Calculated properties

crystal  space group  system  measured  method  remark  result
Mg₃Pb₅S₇Se  R3m  +1.6% biaxial strain in the (0001) plane  -  r2SCAN  -  a 4.076 Å; unit-cell parameter c 79.82 Å; calculated density 6.127 g cm⁻³; mean nearest-neighbor separation 2.851 Å; distance from magnesium to the closest atom in its first coordination shell 2.699 Å; longest center-to-vertex distance in the Mg coordination polyhedron 2.788 Å
La₂TiBiO₆  P4/mmm  -  -  PBE  -  calculated density 6.944 g cm⁻³; mean nearest-neighbor separation 2.200 Å; a 5.918 Å; unit-cell parameter c 4.306 Å; average distance from the Bi site to its 6 nearest neighbors 2.224 Å
NbP (niobium phosphide)  I4₁md  -  -  LAK  -  atomic volume 16.6 Å³/atom
AgBiSeTe  R3m  -1.2% biaxial strain in the (11-20) plane  -  PBEsol  -  unit-cell parameter c 18.82 Å; calculated density 6.919 g cm⁻³; mean nearest-neighbor separation 2.759 Å; distance from tellurium to the closest atom in its first coordination shell 2.791 Å; longest center-to-vertex distance in the Te coordination polyhedron 2.834 Å; perpendicular strain ε⊥ along the (112̄0) normal 1.281 %
Zr₄S₇Se  R3m  -  -  PBE  -  enthalpy of formation -1.53 eV atom⁻¹
1T-titanium diselenide  P3̄m1  -  volume 21.60 Å³/atom (diffraction)  LDA  -  atomic volume 20.1 Å³/atom
NaPbSi  P6₃/mmc  on the lattice of InPbSi  -  LDA  doubtful  DOS near EF (about ±0.2 eV) 0.488 states/eV per atom
Ga₈Se₅S₃  P3m1  -  -  PET-OMat-S+D3(BJ) (machine-learned potential)  -  minimum optical phonon frequency ω_min at the Γ point (imaginary modes negative) 14.14 cm^-1
L12 MnNi3  Pm-3m  -  volume 11.60 Å³/atom (diffraction)  PBE  -  atomic volume 11.3 Å³/atom
Au₇Ag  Pmmm  -0.75% uniaxial strain along [001]  -  PW91  -  density of states at the Fermi level 0.279 states/eV per atom
SnGeSi2O8  C2  +2% biaxial strain in the (010) plane, other dimensions held  -  r2SCAN  -  mean nearest-neighbor separation 1.660 Å; distance from silicon to the closest atom in its first coordination shell 1.623 Å; longest center-to-vertex distance in the Si coordination polyhedron 1.627 Å
PtFe₂  P3̄m1  -  -  AM05  -  atomic volume 12.9 Å³/atom